DFT results

compound; space group; system; observed; theory; remark; result
LiCrSe2; P-3m1; -; -; PBEsol+SOC; -; net moment 0.8 μB per atom
Ni7AuIn4; P-6m2; -; -; MACE-MPA-0 (machine-learned potential); -; volume 15 Å³ per atom
SiC; No. 156; +1.5% shear strain between [11-20] and [0001]; unstrained SiC (phase not stated): hole mass = 1 m_e (mean value); GFN1-xTB (tight binding); -; "hole mass (harmonic mean over directions) 0.929 m_e; energy relative to the unstrained cell 0.916 meV/atom; shear stress 1.730 GPa"
InCr4BaO7; No. 216; -; -; PBEsol; -; volume 13 Å³ per atom
Ni9Pt2Co; No. 123; -; -; MS-B86bl; -; net moment 0.7 μB per atom
Sn2NiPd4Co; No. 38; -; -; PBEsol; -; energy of formation -0.3 eV per atom
AuCl3; No. 14; +1% biaxial strain in the (001) plane; "AuCl3 (P21/c): a = 6.57, b = 11.04, c = 6.44 Å (X-ray cell quoted from Acta Cryst. 11, on the paper's own axes); unstrained AuCl3 (P21/c): density = 4.7 g/cm³"; r2SCAN+D3(BJ); -; "lattice constant a 6.537 Å; lattice constant b 11.05 Å; lattice constant c 6.303 Å; density 4.819 g/cm³; mean distance to the nearest neighbour 2.283 Å; shortest distance from Au to its first shell of neighbours 2.258 Å"
Co3AuSn2; P-3m1; spins ferromagnetic; -; PBEsol; -; "density of states within about 0.4 eV of the Fermi level 0.855 states/eV per atom; spin polarisation near the Fermi level -25.28 %; largest spin moment on one atom 0.783 μB"
Al8Fe4Hf; No. 139; at 2.5 GPa; -; r2SCAN; -; net moment 0.5 μB per atom
Ir2AgRh3Ni2Al8; Amm2; -; -; HSE06; -; density of states within about 0.4 eV of the Fermi level 0.269 states/eV per atom
Ag4SiGeS6; No. 8; -; -; r2SCAN; -; calculated band gap 1.2 eV
GeSi4C; No. 44; -; -; r2SCAN+rVV10; doubtful: it includes the strain energy of another functional's geometry; energy of formation 0.2 eV per atom
ZrOsCoGa; F-43m; on the lattice of ZrFeCoGa; -; PET-OMat-S (machine-learned potential); -; "longitudinal speed of sound in a polycrystal 5.727 km/s; transverse speed of sound in a polycrystal 2.801 km/s; elastic Debye temperature 390.6 K"
Cu4Zr2Te5S; Cm; +3% biaxial strain in the (001) plane; -; HSE06; -; calculated band gap 0.9 eV
GaCoVRu; No. 216; -; GaCoVRu (alloy, Pm-3m): saturation moment per atom = 0.21 μB (5 K, VSM magnetisation isotherm up to 40 kOe); PBEsol; -; net moment 0.2 μB per atom
ZnLi3Sc4; No. 123; on the lattice of Sc4Pd3Zn; -; PBEsol; -; "mean distance to the nearest neighbour 2.826 Å; mean distance from the Li site to its 8 nearest neighbours 2.848 Å"